Simulation summary

r2SCAN meta-GGA run on ordered Hf0.25Ti0.25Zr0.5O2 [I-42m], +1.5% (001) biaxial strain finished: unit cell dimension a = 5.109 angstrom, c-axis length = 10.34 angstrom, density ρ = 6.605 g cm⁻³, average nearest-neighbor distance = 1.993 angstrom, min. Zr–1NN distance = 2.072 angstrom, first-shell Zr bond distance (max.) = 2.072 angstrom
DFT (PBE) run on Sb3AgSn [Cm], constrained to the In3AgSn lattice finished: density of states N(E) averaged over approximately E_F ± 0.2 eV = 0.556 states/eV per atom
PW91+SOC run on ordered PtGe0.25Si0.75 [Pm], -2.4% (100) biaxial strain finished: density of states N(E) averaged over approximately E_F ± 0.2 eV = 0.269 states/eV per atom
HSE06 hybrid DFT run on ordered ScIn0.5Ga0.5O3 [P-6m2] finished: calculated bandgap = 4.0 eV
PBE+rVV10L run on AgCuAu [I4mm], external pressure of 16 GPa finished: density of states N(E) averaged over approximately E_F ± 0.2 eV = 0.285 states/eV per atom, average electron speed at the Fermi level = 10.68 10⁵ m/s
r2SCAN meta-GGA run on fcc metallic silver finished: volume = 17 Å^3/atom [experiment: volume 17.05 Å³/atom (293 K, diffraction)]
RPBE run on Al3PAs2 [Cmc21], +3% uniaxial strain along [010], other dimensions held finished: calculated E_g (direct) = 1.757 eV
r2SCAN meta-GGA run on CuFeSiO4 [Pnma] finished: magnetization M = 0.7 μB per atom
DFT-LDA run on Fe4Co3Pd [P4/mmm] finished: density of states N(E) averaged over approximately E_F ± 0.2 eV = 0.813 states/eV per atom, DOS spin polarization near E_F = -58.94 %, largest atomic spin magnetic moment = 2.727 μB
DFT (PBE) run on wurtzite carborundum, B4-type starting model finished: volume = 11 Å^3/atom [experiment: volume 10.34 Å³/atom (diffraction)]
HSE06@PBE run on ordered Ga0.5Al1.5O3 [R-3] finished: calculated bandgap = 6.5 eV [experiment: Ga0.5Al1.5O3 (alloy, R-3c): band gap 7.88 eV (film, XPS energy-loss onset)]
PET-OMAD-S (machine-learned potential) run on GaAl2N3 [I-4m2] finished: elastic stiffness coefficient c44 = 154.8 GPa
PET-MAD-S 1.6 (machine-learned potential) run on YSc2InN4 [I4/mmm] finished: volume = 13 Å^3/atom
DFT-LDA run on Cd4Hg2STe5 [P3m1], -1% uniaxial strain parallel to [0001] finished: volume = 32 Å^3/atom
DFT (PBEsol) run on ordered Hg0.5Zn0.5Te [P-4m2], [110] axis strained by -2.25%, remaining dimensions unchanged finished: average nearest-neighbor distance = 2.666 angstrom, min. Zn–1NN distance = 2.626 angstrom, first-shell Zn bond distance (max.) = 2.626 angstrom
rev-vdW-DF2 run on MgFe3Se4 [P-4m2], ferromagnetic order finished: magnetization M = 0.5 μB per atom
DFT-LDA run on AgCuI2, sheet finished: calculated E_g (direct) = 1.980 eV
SevenNet-0 (machine-learned potential) run on Ni3GeSi2 [Pm], [001] axis strained by +2%, remaining dimensions unchanged finished: E_strained − E_unstrained = 3.355 meV/atom, axial stress under uniaxial loading (tensile positive) = 4.294 GPa
DFT (PBEsol) run on Ta2O5 [Cmmm] finished: reciprocal of the direction-averaged inverse hole effective mass = 2.160 m0
DFT (PBEsol) run on GaAl2As3 [P3m1] finished: volume = 23 Å^3/atom
GFN1-xTB (tight binding) run on InGa2N3 [I-4m2], -2% uniaxial strain parallel to [001] finished: E_strained − E_unstrained = 1.397 meV/atom, axial stress under uniaxial loading (tensile positive) = -1.561 GPa
DFT (PBEsol) run on AuCu5Sn4Bi2 [Cm] finished: volume = 20 Å^3/atom
DFT (PBEsol) run on CaMnFeP2 [I-4m2], constrained to the CaMnFeAs2 lattice finished: average nearest-neighbor distance = 2.417 angstrom, P-site bond length averaged over the 4 nearest neighbours = 2.221 angstrom
r2SCAN meta-GGA run on GeZrO4 [P-4m2] (remark: doubtful) finished: reciprocal of the direction-averaged inverse hole effective mass = 1.532 m0